Calculated properties

According to PBEsol+D3(BJ), a neutral Cu interstitial in BeCdZn2S4 (R3m) (32-atom cell) (remark: doubtful) has a net spin moment of the cell of 0.024 μB and a largest spin moment on one atom of 0.002 μB. According to SevenNet-l3i5 (machine-learned potential), Pd2Rb3CsH8 (P-4) has a bulk modulus of 14 GPa. According to r2SCAN+SOC, a neutral Ir vacancy in RhIrTa (P63/mmc) (36-atom cell, from the pure elements) has a formation energy of 2.5 eV. According to r2SCAN+rVV10, Cd at the Si position in alpha-Pt2Si (1 in 8) (remark: doubtful: the cell's symmetry or starting geometry may have kept it from a lower structure) has a substitution energy of 2.3 eV. According to vdW-DF2, Bi at the S position (site 1 of 3) in wurtz-stannite CdAg2SiS4 (1 in 16) (remark: doubtful: the moment doesn't fit the electron count, so bands are partly filled on this k-mesh) has a net spin moment of the cell of 0.863 μB and a largest spin moment on one atom of 0.414 μB. At the HSE level, TiTa2C3 (Pmmm) shows a density of states within about 0.4 eV of the Fermi level of 0.260 states/eV per atom. At the PBEsol+DMFT level, Ru4VZr5(110) surface (P4/mmm) (4.6 Å film) (remark: not the ground state) shows a theoretical band gap of 0.0 eV. According to GGA-PBEsol, a neutral Ta vacancy (site 3 of 5) in VTa5C3 (P3m1) (36-atom cell, from the pure elements) has a formation energy of 5.2 eV. At the r²SCAN level, In2PdPt2Zr3Mg (Amm2) shows a lattice constant a of 3.557 Å, a lattice constant b of 13.16 Å, a lattice constant c of 7.405 Å, a density of 9.813 g/cm³, a mean distance to the nearest neighbour of 2.727 Å and a shortest distance between two atoms of 2.590 Å. At the HSE06+D3(BJ) level, a neutral S-on-Sn antisite defect (site 2 of 2) in Sn2Hf3S3Se7 (P3m1) (45-atom cell, from the pure elements) (remark: doubtful: it includes the strain energy of another functional's geometry) shows a formation energy of 2.8 eV. According to HISS, SnGeS3 (P21/c) has a theoretical widest gap near the Fermi level of 2.513 eV and a theoretical gap between filled and empty levels of 2.513 eV. As measured, it has a band gap of 2.23 eV. At the r²SCAN level, Os at the Ru position in Ru2SrO6 (P-31m) (1 in 6) shows a net spin moment of the cell of 0.000 μB. According to GGA-PBEsol, Mg at the Hf position in monoclinic HfO2 (P21/c) (25% Mg) has a net spin moment of the cell of 2 μB and a largest spin moment on one atom of 0.537 μB. According to vdW-DF-C09, a neutral Sr vacancy in Ta3SrO6 (R3m) (50-atom cell) has a density of states within about 0.4 eV of the Fermi level of 0.408 states/eV per atom. According to PET-OMat-S (machine-learned potential), NbZr4C5 (I4/mmm) has a shear modulus (Hill average) of 164.4 GPa, a Young's modulus (Hill average) of 397.3 GPa, an elastic constant C11 of 439.0 GPa, an elastic constant C12 of 138.8 GPa, an elastic constant C13 of 100.2 GPa and an elastic constant C33 of 486.9 GPa. According to HSE, TaNb2Co9 (R-3m) has a theoretical band gap of 0.0 eV. At the r²SCAN level, chalcopyrite InAgSe2(110) surface (10.7 Å film) shows a theoretical band gap of 1.3 eV. As measured, bulk InAgSe2 (chalcopyrite, I-42d) has a band gap of 1.24 eV (direct). At the r²SCAN level, a neutral W-on-vanadium antisite defect in WVNb2C3 (R3m) (28-atom cell) shows a mean outward shift of the defect site's first shell of neighbours of 0.034 Å and a largest shift of a host atom of 0.034 Å. According to HSE, a neutral O vacancy (site 1 of 2) in ZrPbO3 (Imma) (30-atom cell) has a mean outward shift of the defect site's first shell of neighbours of 0.021 Å and a largest shift of a host atom of 0.699 Å. At the r²SCAN level, CrBa3N3(0001) surface (P63/m) (8.1 Å film) shows a work function of 2.2 eV. At the r²SCAN level, the (001) surface of YBiO4 (P2/c) (5.4 Å film) shows an ionization energy of 7.5 eV. According to HSE03, Al6Rh5Ru(001) surface (Immm) (18.9 Å film) has a work function of 4.7 eV. According to GGA-PBEsol, AlGa2B5N8 (R3m) has a static dielectric constant of 10. According to r²SCAN, GaGe2Bi (I-42d) has a volume of 27 Å³/atom.